Experimentally, unstrained GaSe (P63/mmc) has a smallest direct gap of 1.97 eV (powder, diffuse reflectance). At the PBEsol+D3(BJ) level, β-GaSe (#194) (ε_biax = +1.2% in the (0001) plane) shows a computed Eg (direct) of 0.441 eV.
At the HSE06@PBE level, an isolated sheet of ordered SnSe0.5Te0.5 (+2% equibiaxial in-plane strain) shows a computed E_gap of 1.21 eV.
At the PBE level, RuTl2 (#141) shows a volume of 25.4 Å³/atom.
At the PBEsol level, Ni2ZnPb (#225) (remark: without LO-TO splitting) shows a highest-frequency Γ mode without LO–TO splitting of 175 cm⁻¹.